DFT results

Within PBE+U, GdIr4Ge2 in P4_2/mnm is found to have a net magnetic moment μ of 1.0 μ_B/atom.

ordered Ta0.5Nb0.5C in Pmm2 (cell parameters taken from TaNbN2) was studied in GGA-PBEsol, where its density of states within about 0.2 eV of the Fermi energy equals 0.711 states/eV per atom and its Fermi-surface average of v_F equals 4.022 10⁵ m/s.

As measured, unstrained GaBO3 (R-3c) has a = 4.566, c = 14.176 Å (single crystal, 100 K, single-crystal X-ray diffraction). calcite-type GaBO3 ((0001) plane strained biaxially by -2.4%) was studied in r²SCAN, where its lattice parameter along the a axis equals 4.472 Å, its lattice constant c equals 14.49 Å, its mass density equals 5.102 g/cc, its average nearest-neighbor distance ⟨d_NN⟩ equals 1.487 Å, its minimum first-shell distance around Ga equals 1.970 Å and its largest Ga–ligand distance in the first coordination shell equals 1.970 Å.

A sheet of ZrVP2Cl2 was studied in revPBE, where its net magnetic moment μ equals 0.2 μ_B/atom.

Experiment gives unstrained ZnS (P63mc) a volume of 19.81 Å³/atom (diffraction). hexagonal ZnS (+3% axial strain in the [1-100] direction) was studied in LDA, where its mean atomic volume equals 19 A^3/atom.

In4GaAlP6 in Cm (-1.5% uniaxial strain along [100]) was studied in r²SCAN, where its hole effective mass m_h* harmonically averaged over directions equals 0.228 mₑ.

Sn3GeO8 in P2/m was studied in PBE+D3 (remark: doubtful), where its hole effective mass m_h* harmonically averaged over directions equals 2.763 mₑ.

InGa3AlAs5 in C2 (C2 order with 50% unlike pairs) was studied in LDA, where its hole effective mass m_h* harmonically averaged over directions equals 0.059 mₑ.

Within LDA, WReSe4 in P-6m2 (at 6 GPa) is found to have a computed band gap E_g of 0.0 eV.

ZnSnSSe in P3m1 was studied in GGA-PBEsol (remark: without LO-TO splitting), where its highest optical phonon frequency at Γ equals 328 1/cm.

rock-salt SnTe in Fm-3m (+2.4% strain along the [110] axis, no transverse cell relaxation) was studied in GGA-PBEsol, where its ΔE vs. the undeformed cell equals 4.580 meV atom⁻¹ and its tension-positive uniaxial stress equals 1.885 GPa.

Ba3WO6 in R-3 ((0001) plane strained biaxially by +0.8%) was studied in GGA-PBEsol, where its computed E_g (direct) equals 3.042 eV.

Within AIREBO (force field), C in Fd-3m ((110) plane strained biaxially by +2%) is found to have a ΔE vs. the undeformed cell of 17.95 meV atom⁻¹ and an average in-plane stress (tensile positive) of 24.21 GPa.

When In (I4/mmm) is measured, the volume is 26.14 Å³/atom (diffraction). In in Pm-3m was studied in PET-OMAD-S (machine-learned potential), where its mean atomic volume equals 27 A^3/atom.

Within GGA-PBE, RuPtInSb in Cm ((001) plane strained biaxially by +1.2%) is found to have a mean atomic volume of 20 A^3/atom.

zircon-type ScPO4 was studied in WC (remark: doubtful: it includes the strain energy of another functional's geometry), where its ΔH_f equals -3.0 eV per atom.

In the lab, KCl (Fm-3m) shows a Poisson's ratio of 0.277 (isotropic average of measured elastic constants), a longitudinal speed of sound of 3.933 km/s (rock salt, 295 K, Hill average from single-crystal elastic constants, ultrasonic pulse), a transverse speed of sound of 2.183 km/s (rock salt, single crystal, 297 K, Hill average of single-crystal elastic constants, resonance) and a Debye temperature of 224 K (from elastic constants). Within r²SCAN+rVV10, rock-salt KCl is found to have a Hill-averaged Poisson ratio of 0.275, a longitudinal sound velocity v_l (polycrystalline) of 4.156 km s⁻¹, a shear sound speed (polycrystalline) of 2.317 km s⁻¹ and a θ_D from elastic constants of 246.5 K.

Pb2ZrHfO6 in Pmm2 (+1.6% strain along the [001] axis, no transverse cell relaxation) was studied in GGA-PBE, where its electron band mass equals 0.34 mₑ.

cubic antiperovskite Na3OCl (+2% equibiaxial strain in (111), other strain components zero) was studied in LDA, where its hole effective mass m_h* harmonically averaged over directions equals 1.643 mₑ, its ΔE vs. the undeformed cell equals 3.728 meV atom⁻¹ and its average in-plane stress (tensile positive) equals 1.693 GPa.

Within PBE+D4, ordered Cd0.5Hg0.5S in P-4m2 (remark: doubtful: the gap is so narrow that the bands may be inverted) is found to have an electron band mass of 0.04 mₑ.

Within GGA-PBEsol, TiCo2Bi in Fm-3m (on the lattice of TiCo2Sn) is found to have a density of states within about 0.2 eV of the Fermi energy of 1.208 states/eV per atom, a Fermi-surface average of v_F of 1.693 10⁵ m/s, a largest local magnetic moment (spin contribution) of 0.002 μ_B and a DOS spin polarization near E_F of -52.94 %.

HfNb3O8 in Immm (6 GPa) was studied in SevenNet-l3i5 (machine-learned potential), where its mean atomic volume equals 12 A^3/atom.

BiSb3Te6 in R3m was studied in PBE+D3(BJ), where its ΔH_f equals -0.2 eV per atom.

Within AM05+SOC, Sn3As2 in Pn-3m is found to have a computed band gap E_g of 0.0 eV.

YAg2 in P6/mmm (on the lattice of YGa2) was studied in GGA-PBEsol (remark: without LO-TO splitting), where its highest optical phonon frequency at Γ equals 307 1/cm.

An atomically thin sheet of PbO (cell parameters taken from SnO) was studied in LDA, where its conduction band minimum below the vacuum level equals 2.1 eV.

Within GGA-PBEsol, FeCoB2 in Pmn2_1 is found to have a density of states within about 0.2 eV of the Fermi energy of 0.632 states/eV per atom, a DOS spin polarization near E_F of -68.62 % and a largest local magnetic moment (spin contribution) of 1.109 μ_B.

As measured, CdS (P63mc) has a volume of 25.12 Å³/atom (diffraction). Within r²SCAN, wurtzite CdS in P6_3mc is found to have a mean atomic volume of 25 A^3/atom.

Within TPSS, an atomically thin sheet of GeSb2Se2Te2 (in-plane ε_xx = ε_yy = -1.5%) is found to have an electron band mass of 0.33 mₑ.

Within GGA-PBEsol, Ti2Fe4GeC in R-3m is found to have a computed band gap E_g of 0.0 eV.

LaZn3Si2 in P6/mmm was studied in PET-MAD-S 1.6 (machine-learned potential), where its ΔH_f equals -0.2 eV per atom.

Experiment gives WTe2 (Pmn21) a formation enthalpy of -38 kJ/mol (single crystal, 298.15 K, fluorine combustion calorimetry). WTe2 in Pmn2_1 was studied in PBE+D3(BJ), where its ΔH_f equals -0.1 eV per atom.